Computed values

r²SCAN predicts that K<sub>3</sub>Cu<sub>2</sub>AgC<sub>6</sub> in C2/m, no. 12 has a ρ<sub>calc</sub> of 2.573 g cm⁻³, a mean nearest-neighbour (NN) spacing of 1.858 Å, an a-axis lattice constant of 11.74 Å, a length of lattice vector b of 6.020 Å, a lattice constant c of 7.847 Å and a lattice parameter β (conventional cell) of 99.02 degrees.
r²SCAN predicts that MgLu<sub>3</sub>O in Pm-3m, no. 221 (+2% (111) biaxial strain) has an average DOS within approximately ±0.2 eV of the Fermi level of 0.511 states/eV per atom, a ΔE vs. the undeformed cell of 9.210 meV atom⁻¹ and a mean in-plane normal stress in the tension-positive convention of 3.479 GPa.
SOGGA predicts that roquesite (copper indium sulfide) (+3% (001) biaxial strain) (remark: without LO-TO splitting) has a maximum zone-center phonon frequency (no LO-TO splitting) of 310 cm⁻¹. Measurements on unstrained CuInS2 (I-42d) find a highest zone-centre phonon of 328 cm⁻¹ (infrared spectroscopy).
r²SCAN gives ordered Cd<sub>0.75</sub>Zn<sub>0.25</sub>S<sub>0.125</sub>Se<sub>0.875</sub> in P3m1, no. 156 (+3% (0001) biaxial strain) a calculated bandgap of 1.18 eV.
HSE predicts that YScInN<sub>3</sub> in P2/m, no. 10 has a mean atomic volume of 12.8 Å^3/atom.
r2SCAN+D3(BJ) gives chalcopyrite copper aluminum ditelluride a mean atomic volume of 26.9 Å^3/atom.
SevenNet-l3i5 (machine-learned potential) gives MoFe<sub>2</sub>ScN in P4/mmm, no. 123 (remark: not the ground state) a formation energy from the elements of -0.17 eV atom⁻¹.
r2SCAN+D3(BJ) predicts that BiSb<sub>3</sub>S<sub>4</sub>F<sub>4</sub> in Pm, no. 6 has a m<sub>e</sub>* of 0.48 m_0.